Q: What does r²SCAN+rVV10 give for the (10-11) facet of Y₂CaSr₆O₉ (space group P-31m)?
A: The work function is 2.88 eV.

Q: What does r²SCAN give for the (30-32) facet of In₃CuRu₂Zr₃ (space group P-62m)?
A: The work function is 4.06 eV.

Task: estimate the r²SCAN result for the (120) facet of Pt₄Cu₂SiB₂S₁₀ (space group P222₁).
Answer: work function 5.81 eV

Task: estimate the r²SCAN+D4 result for the (001) facet of ZrTe₂S (space group P2₁/m).
Answer: work function 4.80 eV

Task: estimate the r²SCAN result for the (0001) facet of Nb₃GaS₆ (space group P6₃22).
Answer: work function 5.13 eV

Q: What does r²SCAN give for the (310) facet of In₃S₄ (space group Cmmm)?
A: The work function is 4.81 eV.

Q: What does r²SCAN give for the (10-12) facet of NbZrN₂ (space group P6₃/mmc)?
A: The work function is 3.50 eV.

Task: estimate the r²SCAN result for the (102) facet of ScAsS (space group P4/nmm).
Answer: work function 4.89 eV

Task: estimate the r²SCAN result for the (11-28) facet of Be₄Sr₃BaSi₄ (space group P-3m1).
Answer: work function 3.14 eV

Task: estimate the r²SCAN+rVV10 result for the (11-20) facet of GaInPtCa₂As₃ (space group P-6m2).
Answer: work function 4.25 eV

Q: What does r²SCAN give for the (0001) facet of W₂N₃ (ditungsten trinitride) (space group P6₃/mmc)?
A: The work function is 7.16 eV.

Task: estimate the r²SCAN result for the (001) facet of Sc₃GeSe₂ (space group Immm).
Answer: work function 2.94 eV

Q: What does r²SCAN give for the (100) facet of Ir₃LiO₈ (space group Cmmm)?
A: The work function is 6.63 eV.

Task: estimate the r²SCAN result for the (015) facet of Pt₄La₃Li₄ (space group Immm).
Answer: work function 2.90 eV

Q: What does r²SCAN+rVV10 give for the (0001) surface of Sn2S3 (space group R-3m)?
A: The work function is 5.22 eV.
As measured, Sn2S3 (Pnma) has a work function of 3.97 eV (single crystal, 300 K, XPS secondary electron cutoff).

Q: What does r²SCAN give for the (101) surface of FeSi2 (space group P4/mmm)?
A: The work function is 4.59 eV.
Measurements on FeSi2 (Cmce) find a work function of 4.7 eV (film, ultraviolet photoelectron spectroscopy).

Task: estimate the r²SCAN result for the (111) facet of L12 Cu₃Pd.
Answer: work function 4.78 eV

Task: estimate the r²SCAN result for the (141) facet of NbTa₃Ca₄N₈ (space group P2/m).
Answer: work function 1.71 eV

Task: estimate the r²SCAN result for the (11-23) facet of Re₃B (space group R-3c).
Answer: work function 5.18 eV

Task: estimate the r²SCAN+rVV10 result for the (0001) facet of BiSnIn (space group P6₃/mmc).
Answer: work function 4.06 eV

Task: estimate the r²SCAN result for the (111) facet of Ru₃TiO₈ (space group P2₁/c).
Answer: work function 5.65 eV

Q: What does r²SCAN give for the (10-12) facet of WSc₂B₆ (space group P6₃/mmc)?
A: The work function is 3.74 eV.

Task: estimate the r²SCAN+rVV10 result for the (111) facet of Bi₃Sm (space group Pm-3m).
Answer: work function 4.15 eV

Q: What does r²SCAN give for the (3-2-12) facet of Ti₆ZrN₇ (space group R-3)?
A: The work function is 2.61 eV.